Computed values

F6 Li1 Pd1 [No. 148]; r2SCAN; reflectivity for light of wavelength 450 nm 11 %; reflectivity for light of wavelength 550 nm 6 %; reflectivity for light of wavelength 633 nm 9 %; reflectivity for light of wavelength 650 nm 9 %
Zr2RhPt3Si4 [P-4m2]; r2SCAN; imaginary part of the interband dielectric function at 0.5 eV 15; imaginary part of the interband dielectric function at 0.75 eV 24; imaginary part of the interband dielectric function at 1 eV 22; imaginary part of the interband dielectric function at 1.25 eV 25; imaginary part of the interband dielectric function at 1.5 eV 28; imaginary part of the interband dielectric function at 2 eV 24
Al1 F6 Ga1 Zn1 [No. 149]; r2SCAN shifted to the HSE06 gap; absorption threshold for vertical transitions at α = 1 μm⁻¹ 5.74 eV; computed absorption onset energy minus bandgap 0.20 eV; absorption threshold for vertical transitions at α = 10 μm⁻¹ 5.89 eV; α$_{dir}$(589 nm) 0.00 per μm; ideal PCE at 0.5 μm absorber thickness (direct transitions only) 0.0 %
YBiMoO6 [P-31c]; r2SCAN; energy above hull (E$_{hull}$) 144 meV atom⁻¹; cohesive energy per atom 5.57 eV/atom; calculated density 6.46 g/cm³; formation energy per atom including spin-orbit coupling -2.277 eV/atom
HfTiSbP [P63mc]; r2SCAN; average Hf Bader charge 1.63 e; average Ti Bader charge 1.40 e; average Sb Bader charge -1.17 e; average P Bader charge -1.86 e
Cu1 Li1 O2 [No. 12]; r2SCAN+SOC; E$_g$ (r2SCAN+SOC) 0.74 eV
O6 Se1 U1 [No. 14]; r2SCAN shifted to the HSE06 gap; principal refractive index at 589 nm (37° from a) 1.85; refractive index at 589 nm at 51° to the c axis 1.85; refractive index n$_b$ at 589 nm 1.89
Cu1 F2 [No. 60]; r2SCAN; mean atomic volume 11.4 Å³ per atom [experiment: Cu1 F2 (P21/c): volume 11.45 Å³/atom (diffraction)]
Ag2 I4 Zn1 [No. 31]; r2SCAN shifted to the HSE06 gap+SOC; absorption threshold for vertical transitions at α = 1 μm⁻¹ 3.04 eV; computed absorption onset energy minus bandgap 0.07 eV; absorption threshold for vertical transitions at α = 10 μm⁻¹ 4.19 eV; α$_{dir}$(589 nm) 0.00 per μm; ideal PCE at 0.5 μm absorber thickness (direct transitions only) 4.2 %
Co1 Cs1 S3 Tm1 [No. 63]; r2SCAN+rVV10; m$_e$* 3.30 m_0
Ge3 Ir4 Ti1 Y2 [No. 115]; r2SCAN; σ$_{abs}$/V for a small spherical nanoparticle in water at λ = 400–700 nm 11 μm²/μm³; σ$_{abs}$/V for a small spherical nanoparticle in water at λ = 700–1350 nm 6.1 μm²/μm³
Ba3 O9 Pd2 Sc1 [No. 164]; r2SCAN; Pd–O nearest-neighbor distance 1.96 Å; Sc–O nearest-neighbor distance 2.09 Å; Ba–O nearest-neighbor distance 2.83 Å